formula; symmetry; case; measured; theory; remark; calculated Eg [eV]
B19 IrW; -; -; -; r2SCAN; -; 0.0
Mn2CrGeS6; R3; +4.5% uniaxial strain along [0001], other dimensions held; -; optB88-vdW; -; 0.0
MnSe; P63mc; -; MnSe (P63mc): band gap = 3.5 eV (nanostructure, optical gap); mTASK; not the ground state; 2.1
tetrabasic lead sulfate (Pb₅SO₈); -; +1% (001) biaxial strain; -; r2SCAN; doubtful: the cell may not be fully relaxed; 2.9
tetragonal Ir₆CoRu; P4/mmm; -; -; vdW-DF3-opt2; -; 0.0
tetragonal Co₂MnTa; P4/mmm; ↑↑ spin arrangement; -; PBEsol; -; 0.0
hexagonal Al₂GaLa₂Ge; P6̄m2; -; -; LAK; -; 0.0
trigonal IrSeF; P3m1; constrained to the IrSF lattice; -; DD-PBE0; -; 2.1
monoclinic HgLi₂SiS₃Se; Cm; -; -; HSE06; -; 2.6
cubic AlPt₇; Fm3̄m; -; -; MS0; -; 0.0
HfZrSnTe6; P3m1; +1.6% biaxial strain in the (11-20) plane; -; HSE06; -; 0.0
MgZrHg; P4/nmm; -; -; LDA; -; 0.0
orthorhombic CClF₃; Cmc2₁; pressure: 4 GPa; -; r2SCAN+D3(BJ); -; 7.2
WC-type NbN; -; under +2.25% shear between [11̄00] and [0001]; unstrained NbN (δ, cubic, Fm-3m): band gap = 0 eV (a metal, no gap); HSE06; -; 0.0
triclinic C₁₈H₁₂N₄; P1̄; +1.5% (001) biaxial strain; -; BLYP+D3(BJ); -; 1.7
Cu2Ga2Sn; P-3m1; on the lattice of Rh2Ga2Sn; -; HSE06; -; 0.0
monoclinic Mo₂As₃; C2/m; ε = +2% along [001], all other strain components zero; -; r2SCAN; -; 0.0
rhombohedral LaAgSe₂; R3̄m; -; -; MGGAC; -; 2.4
tetragonal Bi₃Ag₄Mg₄Sb; I4mm; -; -; HISS; -; 0.0
trigonal CuHgBrI; P3m1; -; -; TM; -; 0.0
orthorhombic InCr₂TaB₄; Pmmm; -; -; vdW-DF2; -; 0.0
tetragonal Pt₂LaAs; I4̄2d; -; -; LDA+SOC; -; 0.0
C7H8Cl2O4; C2; at 8 GPa; -; r2SCAN+D3(BJ); -; 3.8
HfGe2Si3N8; Cc; -; -; GW (G0W0 from PBEsol); -; 4.5